crystal  space group  method  result  measured
monoclinic MoRh2Cu  P2/m  r2SCAN  ΔE_f -0.2 eV per atom  -
B2 LaIn  -  r2SCAN  ΔE_f -0.6 eV per atom  -
Cr4AlB4  Immm  r2SCAN  V/N 9 Å^3/atom  -
orthorhombic SrTaCu2As3  Pnma  r2SCAN  ΔE_f -0.6 eV per atom  -
cubic In2B3  Fm-3  r2SCAN  ΔE_f 0.4 eV per atom  -
(0 0 1) orthorhombic Mo4Fe3Si5 surface  Amm2  r2SCAN  surface formation energy 2.1 J m⁻²  -
rhombohedral germanium(IV) nitride  R-3m  r2SCAN  bulk modulus B_0 97 GPa  Ge3N4 (Fd-3m): bulk modulus = 322 GPa (laser ultrasonics)
tetragonal Mn2FeS3  I4/mmm  r2SCAN  mass density 4.34 g/cm^3; energy above the convex hull of competing phases 93 meV atom⁻¹; cohesive energy E_c 4.17 eV per atom  -
triclinic RuPoBr6  P-1  r2SCAN+rVV10  ΔE_f -0.4 eV per atom  -
La6Fe2Ga  Immm  r2SCAN  mass density 6.37 g/cm^3; energy above the convex hull of competing phases 115 meV atom⁻¹; cohesive energy E_c 4.03 eV per atom; DOS at the Fermi level 0.81 per eV per atom  -
triclinic NiFe2SiO6  P-1  r2SCAN+U  ΔE_f -2.0 eV per atom  -
monoclinic InAl3O6  P21/c  r2SCAN  mass density 4.49 g/cm^3; energy above the convex hull of competing phases 61 meV atom⁻¹; cohesive energy E_c 5.91 eV per atom  -
orthorhombic barium acetylide  Cmcm  r2SCAN  bulk modulus B_0 75 GPa  -
tetragonal MgTi2VN4  I-4m2  PBEsol  ΔE_f -1.5 eV per atom  -
CrFeNi2  P-1  r2SCAN  ΔE_f 0.0 eV per atom  -
CuGaO3  P21/c  r2SCAN  V/N 10 Å^3/atom  -